Simulation summary

## ordered BaGa0.5Al0.5 (R3m, No. 160)
HISS results
lowest optical phonon at the zone centre (negative if imaginary): 55.39 cm⁻¹

## Pd5In7 (I4mm)
DFT (r2SCAN) results
remark: without LO-TO splitting
top optical phonon: 199 cm⁻¹

## α-Sn, +0.5% biaxial strain in the (110) plane
mBEEF results
volume: 35.5 Å³ per atom
experimental value: unstrained Sn (Fd-3m): volume = 34.19 Å³/atom (diffraction)

## SnSi7 (P-4m2), +2.4% biaxial strain in the (001) plane
DFT (r2SCAN) results
remark: without LO-TO splitting
top optical phonon: 477 cm⁻¹

## BeSe (P-3m1, No. 164)
rev-vdW-DF2 results
theoretical band gap: 2.92 eV
experimental value: BeSe (F-43m): band gap = 4.2 eV

## Mg3BN3 (P4/mmm, No. 123), +0.8% biaxial strain in the (001) plane
DFT (r2SCAN) results
strain normal to the (001) plane: -0.278 %

## InNb3 (Pm-3n, No. 223), +1% biaxial strain in the (110) plane, other dimensions held
hybrid DFT (HSE06) results
density of states within about 0.2 eV of the Fermi level: 1.251 states/eV per atom
energy relative to the unstrained cell: 3.451 meV/atom
mean in-plane stress, positive in tension: 2.986 GPa

## L12 Pd3Pt, -3% biaxial strain in the (001) plane
PET-OMat-S (machine-learned potential) results
lowest optical phonon at the zone centre (negative if imaginary): 118.0 cm⁻¹

## LiNbO3-type TiMgO3
DFT (r2SCAN) results
remark: doubtful
mean electron mass: 1.87 electron masses

## ordered In0.5Al0.5P0.5As0.5 (R3m, No. 160), +2% biaxial strain in the (0001) plane
DFT (r2SCAN) results
strain normal to the (0001) plane: -1.021 %

## Bi3AuCo (P21/m, No. 11)
rev-vdW-DF2 results
density of states within about 0.2 eV of the Fermi level: 0.607 states/eV per atom

## AlInGa2S4Se2 (P1), +0.8% uniaxial strain along [010]
DFT (PBEsol) results
lowest optical phonon at the zone centre (negative if imaginary): 37.67 cm⁻¹

## Ir3V2Si (P4/mmm, No. 123)
SevenNet-l3i5 (machine-learned potential) results
elastic constant C44: 128.5 GPa
Poisson's ratio (Hill average): 0.343
longitudinal speed of sound in a polycrystal: 5.684 km/s
transverse speed of sound in a polycrystal: 2.776 km/s
elastic Debye temperature: 387.2 K

## PdO2 (P-3m1, No. 164), on the lattice of NiO2
DD-r²SCANH results
theoretical smallest direct gap: 2.182 eV

## VCr3S6 (R-3)
DFT (r2SCAN) results
remark: not the ground state
net moment: 1.10 μB per atom
experimental value: V0.25Cr0.75S1.5 (alloy, R-3): saturation moment per atom = 0.092 μB (5 K, SQUID)

## WMnBaO6 (P312, No. 149), +2% uniaxial strain along [11-20]
hybrid DFT (HSE06) results
theoretical band gap: 3.67 eV